Computed values

Formula; Symmetry; Case; Method; Remark; Result; lab value
lead titanium niobium oxide Pb₂TiNbO₆; P4/mmm; -; PBE; -; ΔE_f -2.18 eV atom⁻¹; -
Fe-Co-Pd compound Fe₂CoPd; P6̄m2; -; PBEsol; -; ΔE_f 0.12 eV atom⁻¹; -
HgAs₂O₆; P3̄1m; under biaxial strain of +2.25% in the (0001) plane; PBE; -; "E_strained − E_unstrained 12.25 meV atom⁻¹; mean in-plane stress (negative in compression) 7.120 GPa"; -
BaSrZr2O6; P4/mmm; +0.75% biaxial strain in the (001) plane; PBEsol; -; electron effective mass 0.49 m0; -
scandium indium nitride ScInN₂; P3m1; -; SevenNet-0 (machine-learned potential); -; V/N 15.3 A^3/atom; -
gallium aluminum nitride Ga₂AlN₃; P3m1; under biaxial strain of -0.5% in the (0001) plane; HSE06@PBE; -; calculated E_g^dir 3.718 eV; Ga2AlN3 (alloy, P63mc): band gap = 4.09 eV (film, photoluminescence peak)
Ag-Cu-Sn compound Ag₅CuSn₂; Pmm2; -; revPBE; -; density of states N(E) averaged over approximately E_F ± 0.2 eV 0.289 states/eV per atom; -
Ga-Mn compound GaMn; Pm3̄m; -; SCAN; "not the ground state; doubtful"; density of states N(E) averaged over approximately E_F ± 0.4 eV 0.738 states/eV per atom; -
barium lead zirconium oxide BaPbZr₂O₆; Pmm2; under biaxial strain of -1% in the (001) plane; LDA; -; calculated band gap 3.41 eV; -
aluminium monosulfide; P6₃mc; -; HSE06; -; calculated band gap 2.16 eV; -
magnesium zinc oxide Mg₄ZnO₅; C2/m; -; PBE; -; V/N 9.7 A^3/atom; -
O3-lithium cobalt dioxide; -; -; r2SCAN; -; "theoretical density 5.116 g/cm3; average nearest-neighbor distance 1.958 Å; a-axis lattice constant 2.812 Å; cell parameter along the c axis 13.92 Å; average Li-site bond length (6 nearest neighbors) 2.080 Å"; density = 5.16 g/cm³ (α-NaFeO2 type), a = 2.816, c = 14.08 Å (powder X-ray diffraction)
Co4B3; C2/c; -; r2SCAN; -; "density of states N(E) averaged over approximately E_F ± 0.4 eV 0.750 states/eV per atom; spin polarization P close to the Fermi level -52.89 %; maximum local spin moment 1.074 Bohr magnetons"; -
strontium hafnium manganese oxide Sr₂HfMnO₆; P4/mmm; uniaxially strained by +4.5% along [100]; PBEsol; not the ground state; "maximum local spin moment 2.734 Bohr magnetons; E_strained − E_unstrained 20.52 meV atom⁻¹; uniaxial stress (+ tensile, − compressive) 11.14 GPa"; -
scheelite-type silver(I) perrhenate; -; under biaxial strain of +3.6% in the (100) plane; PBEsol; -; V/N 13.9 A^3/atom; unstrained AgReO4 (I41/a): volume = 14.18 Å³/atom (297 K, diffraction)
Cr3PtB2C; Cmcm; -; PBE; -; "a-axis lattice constant 3.167 Å; unit-cell edge length b 7.889 Å; cell parameter along the c axis 10.79 Å"; -